Formula  Symmetry  System  Method  Calculated band gap [eV]  observed
zinc-blende AlP  F-43m  on the r2SCAN structure  LC-ωPBE  6.67  band gap 2.43 eV (zinc blende, 298 K)
Cs2HgSn3Se8  P212121  on the r2SCAN+rVV10 structure  HSE06 hybrid DFT  1.88  band gap 1.96 eV (orthorhombic)
As1 Ce1 Rh1  Pnma  -  r2SCANh  0.00  -
argutite (GeO$_{2}$)  -  -  revTPSS  1.69  band gap 4.68 eV (rutile)
zinc-blende GaP  F-43m  at the r²SCAN equilibrium geometry  HISS  2.54  band gap 2.27 eV
Bi4 Ge3 O12  I-43d  at the r²SCAN equilibrium geometry  PBEsol-1/2  5.29  band gap 4.1 eV (eulytite, 298 K, approximate)
CdCl2-type CoCl$_{2}$  R-3m  r2SCAN+U+rVV10 relaxed structure  CAM-B3LYP  7.28  optical gap 3.35 eV (single crystal, charge-transfer absorption edge)
NaCl-type LaSb  -  -  HSE06, corrected for spin-orbit coupling  0.00  band gap 0 eV (NaCl type, a metal, no gap)
In1 Na1 Te2  I4/mcm  geometry optimized at the r²SCAN+rVV10 level  HISS  1.60  -
wurtzite GaN  P63mc  -  r2SCAN+D4  2.42  band gap 3.44 eV (wurtzite, 300 K)
S2 Zn1  Pa-3  at the r²SCAN equilibrium geometry  r2SCANh  2.46  band gap 2.7 eV
β-Ga$_{2}$Se$_{3}$  -  at the r²SCAN equilibrium geometry  B3LYP  2.36  band gap 2.04 eV (β, 77 K, indirect, electroabsorption)
Bi1 Cs1 Ge1 S4  P2$_{1}$/c  -  r2SCANh  2.89  Bi1 Cs1 Ge1 S4 (monoclinic): band gap 2.28 eV
LiZnP  F-43m  -  MS2  1.47  band gap 2.04 eV (direct)
Ba1 Cu1 F1 S1  P4/nmm  -  HSEsol  2.68  optical gap 3.2 eV (at about 300 K)
monoclinic MgWO$_{4}$  -  at the r²SCAN equilibrium geometry  DD-RSH-CAM with spin-orbit coupling  6.16  band gap 4.06 eV (wolframite, direct, optical absorption)